Compound; Space group; Case; measured; Functional; Calculated band gap [eV]
rock-salt SrSe; Fm-3m; at 2 GPa; SrSe (NaCl type, Fm-3m) at ambient pressure: optical gap = 3.73 eV (300 K, absorption edge); PBEsol0; 3.90
rock-salt CaS; Fm-3m; -; band gap = 4.4 eV (indirect); PBE0@PBE; 4.18
Ta; Im-3m; -1.5% biaxial strain in the (001) plane; unstrained Ta (Im-3m): band gap = 0 eV (a metal, no gap); PBEsol; 0.00
Rh-Ru compound RhRu; P3m1; on the lattice of RhCu; -; LDA; 0.00
GaAl2As3; P3m1; -; -; PBEsol; 1.05
wurtzite CdS; P63mc; at 4.5 GPa; CdS (hexagonal, P63mc) at ambient pressure: band gap = 2.42 eV; HSE06@PBE; 2.28
Y-Zn-Hg compound Y2ZnHg; Fm-3m; -; -; PBEsol; 0.00
titanium aluminum carbide Ti3AlC; Pm-3m; -0.75% biaxial strain in the (001) plane; -; r²SCAN; 0.00
MgHgS2; P-4m2; +2% biaxial strain in the (001) plane, other dimensions held; -; r²SCAN; 1.42
yttrium copper oxide YCuO2; R-3m; on the lattice of ScCuO2; unstrained YCuO2 (phase not stated): optical gap = 3.5 eV; vdW-DF2; 2.78
gallium aluminum antimonide Ga2AlSb3; P3m1; -; -; LDA; 0.35
gamma-potassium nitrate; -; at 4 GPa; -; HSE06@PBE; 5.14
vacancy-ordered double perovskite rubidium hexabromotellurate; Fm-3m; -; optical gap = 2.07 eV (powder, UV-visible absorption edge); WC; 1.84
tungsten molybdenum nitride WMoN2; P3m1; -; -; r²SCAN+rVV10+SOC; 0.00
hexagonal lanthanum oxysulfide; -; -; -; HSE06@PBE; 4.43
ZrPtGe; F-43m; at 3 GPa; -; GW (G0W0 from PBEsol); 1.55